According to r2SCAN, CaFeO(BO3) (Cm) has an energy of formation of -2.52 eV/atom.
According to r2SCAN, Cs2NiSbAs (P21/m) has a net moment of 0.00 μB/atom.
According to r2SCAN+rVV10, VFe3GeTe2 (P63/mmc) has a volume of 17.5 Å³/atom.
According to r2SCAN+U, Fe3(OH)F5 (P1) has an energy of formation of -2.17 eV/atom.
According to r2SCAN+U, Ca3CoRhO6 (C2/c) (remark: the magnetic order is undecided) has a largest atomic moment of 2.65 μB, a magnetisation of 0.00 T and a lead of parallel spins over the best other order of -1 meV per magnetic atom. In experiments on Ca3CoRhO6 (R-3c), the ordered moment is 3.7 μB (for Co, along c, ordered trigonal prismatic Co site, neutron diffraction) and the saturation moment per atom is 0.3636 μB (in a saturating field, field-induced saturation magnetisation).
According to r2SCAN+DMFT on the frontier bands at 600 K, paramagnetic, cubic perovskite SrVO3 (bands: r2scan, kelvin: 600) has a paramagnet's gap by DMFT on the frontier bands of 0.0 eV.
According to HSE06, HgV2O6 (C2/m) has a calculated band gap of 3.86 eV.
According to HSE06, GeHCl3 (Pnma) has a calculated least direct gap of 6.37 eV.
At the HSEsol level, Cs4RbAu5 (P4/m) shows a calculated least direct gap of 1.62 eV, a density of 7.26 g/cm³ and an energy above competing phases of 43 meV/atom.
According to r2SCAN+U with independent particles and HSE06's gap, V2O3 (P21/m) (gap: HSE06, wavelength: 589, thickness: 500) has an electronic permittivity by independent particles of 4.53.
According to r2SCAN, LiO3 (I41md) (remark: the magnetic order is undecided) has a largest atomic moment of 0.31 μB, a magnetisation of 0.15 T and a lead of parallel spins over the best other order of 0.4 meV per magnetic atom.
According to r2SCAN, KNaNb2O6 (Imm2) has a net moment of 0.00 μB/atom.
At the r2SCAN level, YCuSe2 (P3m1) shows a volume of 23.1 Å³/atom.
At the r2SCAN level, CoTcO3 (R3c) shows a net moment of 0.00 μB/atom.
At the r2SCAN level, V5Be2B4 (Immm) shows a net moment of 0.00 μB/atom.
According to PBE, alpha-LiAlO2 has an energy of formation of -2.70 eV/atom. Experiment gives LiAlO2 (phase not stated) a formation enthalpy of -1188.7 kJ/mol (298 K).